First-principles data

PET-OMAD-S (machine-learned potential) run on TaWMoP3 [P-6m2] finished: volume per atom = 14.6 Å3/atom
MACE-MPA-0 (machine-learned potential) run on CdHgSSe [P3m1], +2% biaxial strain in the (0001) plane finished: volume per atom = 29.3 Å3/atom
PET-MAD-S 1.6 (machine-learned potential) run on LiBaP [P-6m2] finished: volume per atom = 25.4 Å3/atom
DFT-LDA run on Ru2AsS [Pmm2] finished: volume per atom = 14.6 Å3/atom
optB88-vdW run on B1 SrSe, at 1 GPa finished: volume per atom = 30.2 Å3/atom; vs observed: SrSe (Fm-3m) at ambient pressure: volume 30.23 Å³/atom (diffraction)
r2SCAN meta-GGA run on LiAu2 [P6/mmm] finished: volume per atom = 17.7 Å3/atom
MACE-MPA-0 (machine-learned potential) run on MnNiSe2 [P-3m1] finished: volume per atom = 17.4 Å3/atom
PET-OMAD-S (machine-learned potential) run on LiZn2InSe4 [I-42m] finished: volume per atom = 23.9 Å3/atom
r2SCAN meta-GGA run on Ag2In [Cm], -2.4% biaxial strain in the (001) plane finished: volume per atom = 18.7 Å3/atom
SevenNet-0 (machine-learned potential) run on TaNbN2 [P3m1] finished: volume per atom = 13.3 Å3/atom
PET-OMat-S+D3(BJ) (machine-learned potential) run on K2Li3GaO4 [P2_1/c], +0.8% biaxial strain in the (001) plane finished: volume per atom = 12.3 Å3/atom
GGA-PBEsol run on CdHgS2 [P-4m2] finished: volume per atom = 25.2 Å3/atom